Computed values

Calculations on MnBa3AsF5 (No. 186) with r²SCAN+U yield a B0 of 57 GPa. Calculations on MnNi2 (I4/mmm) (compare: mixture) with RPBE against the same mixture relaxed again yield an E_RPBE(compound) − E_RPBE(competing-phase mixture) of 47 meV per atom. Calculations on the BaNaBO3(001) surface (No. 12) with r²SCAN yield an ionization energy of 3.55 eV. Calculations on Au2P11 (No. 12) (treated as non-magnetic) with r²SCAN+rVV10 yield a ΔEf of -0.05 eV/atom. With r²SCANh, we obtain for AlGaMg6Li6P8 (No. 111) an atomic volume of 18.6 Å^3/atom. Calculations on Sn4LaCsS10 (No. 2) with r²SCAN+rVV10 yield an atomic volume of 27.1 Å^3/atom. Calculations on GaZnSe2 (No. 36) with r²SCAN+rVV10 yield a mass density of 5.12 g/cm^3, an energy relative to the most stable decomposition products of 24 meV per atom and a cohesion energy of 3.26 eV/atom. With r²SCAN, we obtain for Rh2YSi2 (No. 129) (treated as non-magnetic) an atomic volume of 16.4 Å^3/atom. Calculations on Zn2Sb2S5 (No. 36) with r²SCAN+rVV10 yield a mass density of 4.44 g/cm^3, an energy relative to the most stable decomposition products of 30 meV per atom and a cohesion energy of 3.28 eV/atom. Calculations on Na3TmSb2 (Ia-3) with the Hubbard-I limit (on PBEsol, with multiplets scaled to measurement) yield a f-ion valence in the Hubbard-I approximation of 3 and a valence-band-to-f charge-transfer energy in the Hubbard-I approximation of 2.0 eV. With r²SCAN, we obtain for the (110) surface of Ni2NbSn (Fm-3m) (no spin) a surface energy σ of 1.45 J m⁻². With r²SCAN, we obtain for NbZrO3N (No. 4) a shear modulus of 103 GPa and a Young's modulus E of 266 GPa. With r²SCAN, we obtain for Li2Sc3Cr3O18C4 (No. 2) a shear modulus of 40 GPa and a Young's modulus E of 103 GPa. With r²SCAN+rVV10, we obtain for RuSc2FeTe6 (No. 148) a ΔEf of -0.69 eV/atom. With HSE06 with spin-orbit coupling, we obtain for Si2BAs (No. 81) an Eg,dir − Eg (HSE06+SOC) of 0.00 eV and a HSE06 band gap reduction due to spin-orbit coupling of 0.05 eV. Calculations on Ca3RhBi3 (P-3m1) with r²SCAN yield an atomic volume of 29.6 Å^3/atom.